Computed values

PBEsol run on O3SiZn (space group R32), biaxially strained by +2% in the (0001) plane finished: volume = 9.2 Å³/atom [measured: unstrained O3SiZn (C2/c): volume = 11.05 Å³/atom (diffraction)]
optB88-vdW run on Ni3Au3Sn2 (space group Pmm2) finished: volume = 16.5 Å³/atom
PBEsol run on Ge3SeTe2 (space group C2/m), at 4 GPa finished: volume = 22.8 Å³/atom
PET-OMat-S+D3(BJ) (machine-learned potential) run on InScB2S6 (space group R-3) finished: shear modulus (Hill average) = 32.50 GPa, Young's modulus (Hill average) = 85.27 GPa, elastic constant C11 = 141.8 GPa, elastic constant C12 = 61.00 GPa, elastic constant C13 = 53.27 GPa, elastic constant C33 = 86.08 GPa
r2SCAN run on ordered Sc0.4In0.4Ga0.2N (space group R3m), under uniaxial strain of +1% in the [0001] direction finished: electron effective mass = 0.41 m_e
r2SCAN+rVV10 run on Bi2InSbTe6 (space group R3m) (remark: doubtful: it includes the strain energy of another functional's geometry) finished: formation energy = -0.25 eV/atom
PBE run on CaMnSb2 (space group I4/mmm) (remark: not the ground state) finished: density = 5.571 g/cm³, mean distance to the nearest neighbour = 2.951 Å, lattice constant a = 4.383 Å, lattice constant c = 21.01 Å, mean distance from the Ca site to its 12 nearest neighbours = 3.387 Å [measured: CaMnSb2 (SrZnSb2 type, Pnma): density = 5.43 g/cm³ (single crystal, X-ray density, X-ray diffraction)]
PBE run on Au2In (space group Amm2), under biaxial strain of +3% in the (001) plane, other dimensions fixed (remark: doubtful) finished: energy relative to the unstrained cell = 21.38 meV/atom
SevenNet-0 (machine-learned potential) run on InSc3O6 (space group Pm) finished: formation energy = -2.96 eV/atom
PET-MAD-S 1.6 (machine-learned potential) run on M'-O4TaY finished: volume = 12.3 Å³/atom [measured: volume = 12.22 Å³/atom (diffraction)]
PBE run on ordered Sn0.25Ge0.25Si0.5O2 (space group P3), under 4 GPa finished: electron effective mass = 0.52 m_e
PBE run on 24R-CSi (space group R3m), biaxially strained by +1.6% in the (10-10) plane finished: volume = 10.8 Å³/atom [measured: unstrained CSi (24-layer polytype, R3m): volume = 10.37 Å³/atom (diffraction)]
PBEsol run on NaSrIn3P4 (space group P-43m) finished: volume = 27.2 Å³/atom
PBE run on ordered Ta0.5Nb0.5SbO5 (space group Pm) finished: formation energy = -1.98 eV/atom
LDA run on GeMg2O6Zr (space group R3) (remark: doubtful) finished: hole mass (harmonic mean over directions) = 3.106 m_e
PBE run on B1-MoN (space group Fm-3m) finished: density of states at the Fermi level = 0.887 states/eV per atom, mean Fermi velocity = 5.853 10⁵ m/s
PET-MAD-S 1.6 (machine-learned potential) run on Ge7SeTe6 (space group R3), biaxially strained by -1.2% in the (0001) plane finished: volume = 27.3 Å³/atom
PBEsol run on ordered Zn2Sn0.5Si0.5O4 (space group I-4), in the Zn4GeSiO8 lattice finished: mean distance to the nearest neighbour = 1.824 Å, mean distance from the Sn site to its 4 nearest neighbours = 1.933 Å
MACE-MPA-0 (machine-learned potential) run on Si4Ta3Zr (space group Cmc2_1) finished: bulk modulus = 179 GPa
PBE run on AgInO8W2 (space group I-4) finished: density = 7.744 g/cm³, mean distance to the nearest neighbour = 1.917 Å, lattice constant a = 5.209 Å, lattice constant c = 11.35 Å, mean distance from the W site to its 4 nearest neighbours = 1.817 Å
r2SCAN run on ordered Si1.5Ge0.5C (space group Cm), biaxially strained by +1.5% in the (001) plane finished: density of states within about 0.4 eV of the Fermi level = 0.092 states/eV per atom, energy relative to the unstrained cell = 4.111 meV/atom, mean in-plane stress, positive in tension = 3.371 GPa
PBEsol run on FGaMnO5Sr2 (space group Pmmm), +1.5% shear, axes [100] and [001] (remark: not the ground state) finished: largest spin moment on one atom = 2.327 μB, energy relative to the unstrained cell = 0.914 meV/atom, shear stress = 1.734 GPa
PBEsol run on ordered In0.75Ga0.25Te0.5Se0.5 (space group C2), under uniaxial strain of -2.4% in the [001] direction finished: volume = 27.6 Å³/atom
GLLB-SC run on wurtzite SZn, under uniaxial strain of -3% in the [1-100] direction finished: electron effective mass = 0.20 m_e [measured: unstrained SZn (P63mc): electron mass = 0.28 m_e (experimental value quoted from Madelung's 1992 compilation)]